Computed values

crystal  symmetry  case  expt.  theory  remark  result
Zn3SeTe2  P3m1  -  -  LDA  -  single-crystal elastic constant C13 35.50 GPa; single-crystal elastic constant C33 111.3 GPa; single-crystal elastic constant C44 24.36 GPa
chromium mononitride  I4/mmm  (001)-plane biaxial strain: -1.5%  -  CHGNet 0.3.0 (machine-learned potential)  -  strain energy 2.247 meV/atom; mean biaxial stress (tension positive) -3.188 GPa
PbHF  F-43m  -  -  r2SCAN  -  average volume per atom 16.5 Å³ per atom
ordered Zr0.5Ti0.5O2  Cmmm  (100) biaxial strain, ε_∥ = -2.4%, ε_⊥ = 0  unstrained Zr0.5Ti0.5O2 (alloy, Pbcn): band gap 3.65 eV (diffuse reflectance at room temperature)  PBE  -  theoretical direct band gap 2.338 eV
gallium monosulfide  -  two-dimensional structure, uniaxial strain of +1.6% parallel to the shortest primitive vector, no Poisson relaxation  -  HSE06@PBE  -  ionization energy 6.72 eV
ScInZn2O5  P6_3/mmc  -  -  SevenNet-l3i5 (machine-learned potential)  -  Hill shear modulus 48.37 GPa; Young's modulus (Voigt–Reuss–Hill average) 129.9 GPa; single-crystal elastic constant C11 213.8 GPa; single-crystal elastic constant C12 129.5 GPa; single-crystal elastic constant C13 84.24 GPa; single-crystal elastic constant C33 220.1 GPa
Hf5C4N  R-3m  -  -  PBEsol  -  theoretical VBM–CBM gap 0.00 eV
Al4Pt  I4/m  -  -  EAM (force field)  -  single-crystal elastic constant C44 55.40 GPa
WSeTe  P-6m2  -  -  LDA  -  theoretical direct band gap 0.732 eV
InGa3Se4  P3m1  -  -  PBE+D3(BJ)  -  orientationally averaged effective hole mass (harmonic average) 0.188 mₑ
W2VTiN2  C222  -  -  PET-OMat-S (machine-learned potential)  -  Hill shear modulus 82.35 GPa; Young's modulus (Voigt–Reuss–Hill average) 220.0 GPa; maximum zone-centre vibrational frequency of the computational cell 699.4 cm⁻¹; energy difference ΔE with respect to the Imm2 ordered configuration -0.661 meV/atom; Poisson's ratio (Voigt–Reuss–Hill average) 0.336; polycrystalline longitudinal sound velocity 5.374 km s⁻¹
ordered Ge0.5Si0.5O2  Cmmm  +2% strain along [100], no Poisson relaxation  -  revPBE+D3(BJ)  -  strain energy 5.679 meV/atom; tension-positive uniaxial stress 10.16 GPa
arsenic(III) telluride  -  two-dimensional structure, +0.8% equibiaxial in-plane strain  -  PBEsol  -  ionization energy 4.80 eV
YScIn2Al2N6  P3m1  +1% uniaxial strain along [0001]  -  HSE06  -  theoretical direct band gap 3.016 eV
Cd2Hf3Ca3C2  P-4m2  (001) biaxial strain, ε_∥ = +3%, ε_⊥ = 0  -  PBEsol  -  theoretical VBM–CBM gap 0.00 eV
hexagonal tungsten silicide  -  (11-20)-plane biaxial strain: -2%  -  r2SCAN  -  frequency of the lowest Γ-point optical mode (negative values denote imaginary frequencies) 165.1 cm⁻¹
ordered Sc0.6Al0.4N  I4/mmm  -  -  PBE  -  density 4.125 g/cm³; mean nearest-neighbour distance 2.051 Å; unit-cell parameter a 3.118 Å; c 21.43 Å; mean distance between the aluminum site and the 6 closest atoms 2.135 Å
ordered Hf0.5Zr0.5N  P-6m2  -  -  PET-OMAD-S (machine-learned potential)  without LO-TO splitting  maximum zone-center phonon frequency (no LO-TO splitting) 636 cm⁻¹
wolfram  -  -  volume 15.85 Å³/atom (diffraction)  PBE  -  average volume per atom 16.1 Å³ per atom
B33 NiZr  Cmcm  P = 15 GPa  NiZr (CrB type, Cmcm) at ambient pressure: band gap 0 eV (a metal, no gap)  r2SCAN  -  theoretical VBM–CBM gap 0.00 eV
Ni2PtFe  P3m1  -  -  PBE  -  unit-cell parameter a 2.644 Å; c 8.356 Å; density 12.09 g/cm³; mean nearest-neighbour distance 2.529 Å
ordered In0.5Ga0.5Bi  P4/mmm  (001) biaxial strain, ε_∥ = +4.5%, ε_⊥ = 0  -  PBE  -  mean nearest-neighbour distance 3.367 Å; minimum first-shell distance around Bi 3.298 Å; distance from Bi to its farthest first-shell neighbor 4.215 Å
GdLiOS  P4/nmm  (001)-plane biaxial strain: +1%  -  PBE  -  strain perpendicular to the (001) plane -0.747 %
RuNbO4  Cmmm  +2% biaxial strain in the (001) plane  -  PBE  -  average volume per atom 11.6 Å³ per atom